Calculated properties

tetragonal Mg2SnSiN4 (space group #82), Zn on the Mg site (ZnMg) (site 1 of 2), substitution level 1/8 by HSE06@PBE -> calculated largest gap near EF 3.268 eV, calculated highest occupied to lowest unoccupied eigenvalue gap 3.268 eV
Ca3NSb (space group Pm-3m), As substituting for Sb, 1 in 7 by LDA -> calculated largest gap near EF 0.287 eV, calculated highest occupied to lowest unoccupied eigenvalue gap 0.287 eV
trigonal GeSi5C6 (space group #156) by GFN1-xTB (tight binding) -> calculated largest gap near EF 2.268 eV, calculated highest occupied to lowest unoccupied eigenvalue gap 2.268 eV
trigonal MgCdZnO3 (space group #156) by mBJ -> calculated largest gap near EF 2.791 eV, calculated highest occupied to lowest unoccupied eigenvalue gap 2.791 eV
Na3LiAl4O8 (space group C2) by PBE -> calculated largest gap near EF 3.990 eV, calculated highest occupied to lowest unoccupied eigenvalue gap 3.990 eV
trigonal HfSn2S4Se2 (space group #156), neutral vacant Se site (VSe) (next to 3 Sn), cell size N_atoms = 36 by HSE06 -> calculated largest gap near EF 0.895 eV, calculated highest occupied to lowest unoccupied eigenvalue gap 0.895 eV
GeSiO4 (space group P-421m), neutral O vacancy (next to 2 Ge and 1 Si), 24-atom cell by r²SCANh -> calculated largest gap near EF 4.039 eV, calculated highest occupied to lowest unoccupied eigenvalue gap 4.039 eV
trigonal MgZnO2 (space group #156) by HSE06 -> calculated largest gap near EF 3.517 eV, calculated highest occupied to lowest unoccupied eigenvalue gap 3.517 eV; vs experimental value: Mg0.5Zn0.5O (alloy): band gap = 4.5 eV (film, metastable solid solution)
4H-zinc sulfide (space group #186), with +1.6% equibiaxial strain applied parallel to (0001) by PBE -> calculated largest gap near EF 2.120 eV, calculated highest occupied to lowest unoccupied eigenvalue gap 2.120 eV; vs experimental value: unstrained ZnS (4H, P63mc): band gap = 3.85 eV
rhombohedral sodium hexafluorophosphate (NaPF6) (space group #148), neutral vacant P site (VP), cell size N_atoms = 32 by HSEsol -> calculated largest gap near EF 4.979 eV, calculated highest occupied to lowest unoccupied eigenvalue gap 0.574 eV, total magnetization of the cell 5 μ_B, largest local spin magnetic moment μ_spin 0.773 μ_B
Sn2SiGeC4 (space group P-4m2) by HSE06@PBE -> calculated largest gap near EF 1.994 eV, calculated highest occupied to lowest unoccupied eigenvalue gap 1.994 eV
rhombohedral GeBi2Te4 (space group #160), Si on the Bi site (SiBi) (site 2 of 2), substitution level 1/8 by LDA -> calculated largest gap near EF 0.329 eV, calculated highest occupied to lowest unoccupied eigenvalue gap 0.000 eV; vs experimental value: undoped GeBi2Te4 (alloy, R-3m): band gap = 0.18 eV (10 K, photon-energy-dependent ARPES)
trigonal WMoS3Se (space group #156), Bi on the S site (BiS) (site 2 of 3), 3.7% Bi substitution by PBE+D3(BJ) (remark: doubtful: the moment doesn't fit the electron count, so bands are partly filled on this k-mesh) -> calculated largest gap near EF 0.731 eV, calculated highest occupied to lowest unoccupied eigenvalue gap 0.000 eV
cubic GaAl3N4 (space group #215), neutral vacant Al site (VAl), cell size N_atoms = 32 by HSE06@PBE -> calculated largest gap near EF 2.523 eV, calculated highest occupied to lowest unoccupied eigenvalue gap 1.195 eV, total magnetization of the cell 3 μ_B, largest local spin magnetic moment μ_spin 0.224 μ_B; vs experimental value: Al0.75Ga0.25N (alloy, wurtzite, P63mc): band gap = 5.25 eV (film, 300 K, deep-UV photoluminescence)
cubic strontium fluoride (space group #225) by PBEsol -> calculated largest gap near EF 6.947 eV, calculated highest occupied to lowest unoccupied eigenvalue gap 6.947 eV
tetragonal Zn2SSe (space group #115), Ag on the Zn site (AgZn) (next to 4 S), substitution level 1/16 by r2SCAN -> calculated largest gap near EF 2.076 eV, calculated highest occupied to lowest unoccupied eigenvalue gap 0.000 eV